Calculated properties

Co6Sn5Al (No. 65); HSE; calculated band gap 0.00 eV
HfSiO4 (No. 216); DD-RSH-CAM; calculated band gap 9.51 eV; vs lab value: HfSiO4 (amorphous): band gap = 6.0 eV
ilmenite-type MgGeO3 (R-3), -1.5% uniaxial strain along [1-100]; HSE; calculated band gap 6.06 eV; vs lab value: unstrained MgGeO3 (Pbca): optical gap = 5.68 eV (polycrystal, 295 K, diffuse reflectance)
GeO (No. 64); HSE06@PBE; calculated band gap 2.68 eV
Co4Rh5Zn (No. 123); PBEsol+DMFT; calculated band gap 0.00 eV
FeCo3Pt (No. 11), -0.75% biaxial strain in the (001) plane; HSE; calculated band gap 0.00 eV
NbAu (No. 123); optB88-vdW; calculated band gap 0.00 eV
La4In5O13 (No. 55); HSE; calculated band gap 0.00 eV
Pd5PbAs (No. 123), -2.4% biaxial strain in the (001) plane; HSE; calculated band gap 0.00 eV
Pb3SnHgTe5 (No. 160); evGW0@r2SCAN; calculated band gap 0.40 eV
Yb4Sb2O (I4/mmm); HSE (remark: 4f levels left out); calculated band gap 1.03 eV
CdHfF6 (No. 225); r²SCAN; calculated band gap 6.69 eV
Sr2La2NiW2O12 (No. 166), at 5 GPa; PBEsol+DMFT; calculated band gap 2.69 eV
NiGa2S4 (No. 12), -4.5% biaxial strain in the (001) plane; GAM; calculated band gap 0.00 eV; vs lab value: unstrained NiGa2S4 (trigonal layered, P-3m1): optical gap = 1.5 eV (single crystal, reflectance with Kramers-Kronig analysis)
Pb7Se3Te4 (No. 166), +0.8% uniaxial strain along [0001]; TM; calculated band gap 0.65 eV
Bi4Ti3O12 (I4/mmm); HSE06+D3(BJ); calculated band gap 3.00 eV; vs lab value: Bi4Ti3O12 (phase not stated): band gap = 3.1 eV
MgPSe3 (No. 148); HSE06+D3(BJ); calculated band gap 3.04 eV
InAl3Se2Te4 (No. 44); r²SCAN; calculated band gap 0.00 eV
MgZnO2 (No. 122), +0.75% biaxial strain in the (001) plane; GW (G₀W₀@PBE); calculated band gap 3.76 eV; vs lab value: MgZnO2 (alloy, P63mc): band gap = 4.5 eV (film)
Mn3NP (No. 63), spins ferromagnetic; OFR2; calculated band gap 0.00 eV
Pd2AuTe6 (No. 162), -2.4% biaxial strain in the (0001) plane; r²SCAN; calculated band gap 0.00 eV
Pb3Ge2Sn (No. 119); HSE; calculated band gap 0.00 eV
Ca2NiN2 (I4/mmm); mBJ; calculated band gap 1.69 eV
TiCrIrZn (No. 216), -1% uniaxial strain along [001]; WC; calculated band gap 0.00 eV